Experiment gives LuNi2B2C (I4/mmm) a = 3.462 Å (298 K). According to DFT-PBEsol, tetragonal LuNi2B2C (space group I4/mmm, #139) has a calculated density of 8.784 g/cm³, a nearest-neighbor distance averaged over all atoms of 1.834 Å, a lattice parameter a of 3.434 Å, a unit-cell parameter c of 10.45 Å and an average distance from the Lu site to its 4 nearest neighbors of 2.428 Å.
In the lab, GaP (P63mc) shows a = 3.839, c = 6.34 Å (nanostructure, powder X-ray diffraction). In the lab, GaP (zincblende, F-43m) shows a density of 4.13 g/cm³ (300 K). At the DFT-PBE level, wurtzite GaP (space group P63mc) shows a calculated density of 4.002 g/cm³, a nearest-neighbor distance averaged over all atoms of 2.382 Å, a lattice parameter a of 3.884 Å, a unit-cell parameter c of 6.397 Å and an average distance from the Ga site to its 4 nearest neighbors of 2.385 Å.
According to DFT-PBE, cubic NiPdRh4S8 (space group F-43m, #216) (+1.2% biaxial strain in the (001) plane) has a calculated density of 5.749 g/cm³, a nearest-neighbor distance averaged over all atoms of 2.313 Å, a d_min(Rh–first shell) of 2.370 Å, a longest center-to-vertex distance in the Rh coordination polyhedron of 2.407 Å and a perpendicular strain ε⊥ along the (001) normal of -1.523 %.
According to DFT-PBEsol, monoclinic Ge2CO6 (space group C2, #5) has a calculated density of 4.195 g/cm³, a nearest-neighbor distance averaged over all atoms of 1.548 Å, a lattice parameter a of 7.689 Å, a cell length b of 4.943 Å, a unit-cell parameter c of 5.277 Å and a lattice angle β of the conventional cell of 90.31 °.
At the DFT-PBE level, hexagonal BaTiTe3 (space group P63/mmc, #194) shows a calculated density of 5.793 g/cm³, a nearest-neighbor distance averaged over all atoms of 2.998 Å, a lattice parameter a of 7.688 Å, a unit-cell parameter c of 6.361 Å and an average distance from the Te site to its 2 nearest neighbors of 2.788 Å.
At the DFT-PBE level, Cd4ZnS5 (space group Imm2) shows a calculated density of 4.533 g/cm³, a nearest-neighbor distance averaged over all atoms of 2.483 Å, a lattice parameter a of 4.108 Å, a cell length b of 20.64 Å, a unit-cell parameter c of 5.836 Å and an average distance from the S site to its 4 nearest neighbors of 2.526 Å.
At the DFT-PBEsol level, rhombohedral Al2PBi (space group R-3m, #166) shows a calculated density of 5.960 g/cm³, a nearest-neighbor distance averaged over all atoms of 2.644 Å, a lattice parameter a of 3.690 Å, a unit-cell parameter c of 20.84 Å and an average distance from the Bi site to its 6 nearest neighbors of 3.005 Å.
According to DFT-r2SCAN, orthorhombic TiIrSi4 (space group Amm2, #38) has a calculated density of 7.023 g/cm³, a nearest-neighbor distance averaged over all atoms of 2.495 Å, a lattice parameter a of 3.696 Å, a cell length b of 3.583 Å, a unit-cell parameter c of 12.58 Å and an average distance from the Ir site to its 10 nearest neighbors of 2.606 Å.
According to DFT-PBE, hexagonal Ni8SiGe3 (space group P-6m2, #187) has a calculated density of 8.442 g/cm³, a nearest-neighbor distance averaged over all atoms of 2.377 Å, a lattice parameter a of 4.001 Å, a unit-cell parameter c of 10.15 Å and an average Ni-site bond length (first coordination sphere) of 2.581 Å.
At the DFT (LDA) level, trigonal SrNbBiS6 (space group P312, #149) shows a calculated density of 4.590 g/cm³, a nearest-neighbor distance averaged over all atoms of 2.520 Å, a lattice parameter a of 6.896 Å, a unit-cell parameter c of 5.111 Å and an average distance from the Bi site to its 6 nearest neighbors of 2.752 Å.
According to DFT-PBE, hexagonal InAlSe3 (space group P63/mmc, #194) has a calculated density of 5.020 g/cm³, a nearest-neighbor distance averaged over all atoms of 2.587 Å, a lattice parameter a of 4.217 Å, a unit-cell parameter c of 16.26 Å and an average Se-site bond length (first coordination sphere) of 2.686 Å.
At the rev-vdW-DF2 level, trigonal ZrSi3C2Ge2 (space group P3m1, #156) shows a calculated density of 4.706 g/cm³, a nearest-neighbor distance averaged over all atoms of 2.118 Å, a lattice parameter a of 3.216 Å, a unit-cell parameter c of 13.59 Å and an average Zr-site bond length (first coordination sphere) of 2.255 Å.
At the DFT-r2SCAN level, PtGe (space group P63/mmc) shows a calculated density of 12.97 g/cm³, a nearest-neighbor distance averaged over all atoms of 2.591 Å, a lattice parameter a of 3.835 Å, a unit-cell parameter c of 5.382 Å and an average distance from the Ge site to its 6 nearest neighbors of 2.591 Å.
According to DFT-r2SCAN, MgCdCa8Se10 (space group P3m1) has a calculated density of 3.354 g/cm³, a nearest-neighbor distance averaged over all atoms of 2.840 Å, a lattice parameter a of 4.946 Å, a unit-cell parameter c of 29.14 Å and an average distance from the Ca site to its 4 nearest neighbors of 2.871 Å.
According to DFT-PBEsol, monoclinic In6NSb5 (space group Pm, #6) has a calculated density of 5.926 g/cm³, a nearest-neighbor distance averaged over all atoms of 2.594 Å, a lattice parameter a of 7.693 Å, a cell length b of 4.406 Å, a unit-cell parameter c of 10.84 Å and a lattice angle β of the conventional cell of 90.04 °.
According to DFT-PBEsol, SrCaSn2O6 (space group I-42m) has a calculated density of 5.933 g/cm³, a nearest-neighbor distance averaged over all atoms of 2.145 Å, a lattice parameter a of 5.609 Å, a unit-cell parameter c of 8.204 Å and an average distance from the Sn site to its 6 nearest neighbors of 2.055 Å.
When In (face-centred tetragonal, I4/mmm) at ambient pressure is measured, the density is 7.31 g/cm³ (293 K). According to DFT-PBE, body-centered tetragonal In (at 4 GPa) has a calculated density of 7.575 g/cm³, a nearest-neighbor distance averaged over all atoms of 3.265 Å and a ΔV/V0 of -8.520 %.
At the PBE+D3(BJ) level, triclinic Mg2BrCl3 (space group P-1, #2) shows a calculated density of 2.785 g/cm³, a nearest-neighbor distance averaged over all atoms of 2.527 Å, a lattice parameter a of 6.985 Å, a cell length b of 7.113 Å and a unit-cell parameter c of 7.328 Å.
At the DFT-PBE level, LiCaLaHf3O9 (space group P3m1) shows a calculated density of 6.755 g/cm³, a nearest-neighbor distance averaged over all atoms of 2.082 Å, a lattice parameter a of 5.794 Å, a unit-cell parameter c of 7.317 Å and an average distance from the Ca site to its 3 nearest neighbors of 2.376 Å.
Experiment gives FeSi (P213) a density of 6.1 g/cm³ and a = 4.489 Å (B20, 298 K). According to DFT-PBEsol, naquite (FeSi) has a calculated density of 6.450 g/cm³, a nearest-neighbor distance averaged over all atoms of 2.269 Å, a lattice parameter a of 4.421 Å and an average distance from the Fe site to its 13 nearest neighbors of 2.529 Å.
According to DFT-PBE, rhombohedral CdGeTi2O6 (space group R3, #146) has a calculated density of 4.986 g/cm³, a nearest-neighbor distance averaged over all atoms of 1.967 Å, a lattice parameter a of 5.171 Å, a unit-cell parameter c of 16.26 Å and an average distance from the Cd site to its 6 nearest neighbors of 2.422 Å.
Measurements on GeS (Pnma) find a density of 4.24 g/cm³ (orthorhombic, single crystal, calculated from X-ray cell) and a = 10.494, b = 3.642, c = 4.305 Å (orthorhombic layered, single crystal, 300 K, single-crystal XRD, on the paper's own axes). According to rev-vdW-DF2, orthorhombic GeS (space group Pnma, #62) has a calculated density of 4.155 g/cm³, a nearest-neighbor distance averaged over all atoms of 2.458 Å, a lattice parameter a of 10.60 Å, a cell length b of 3.685 Å, a unit-cell parameter c of 4.284 Å and a minimum distance from Ge to any other atom of 2.458 Å.
According to DFT-PBE, orthorhombic La4N2O3 (space group Pnnm, #58) has a calculated density of 6.579 g/cm³, a nearest-neighbor distance averaged over all atoms of 2.409 Å, a lattice parameter a of 5.918 Å, a cell length b of 14.55 Å, a unit-cell parameter c of 3.703 Å and an average O-site bond length (first coordination sphere) of 2.645 Å.
According to PBE+D3(BJ), rhombohedral LiAlNCl (space group R3m, #160) has a calculated density of 2.903 g/cm³, a nearest-neighbor distance averaged over all atoms of 2.131 Å, a lattice parameter a of 3.112 Å, a unit-cell parameter c of 17.06 Å and an average distance from the Al site to its 3 nearest neighbors of 1.896 Å.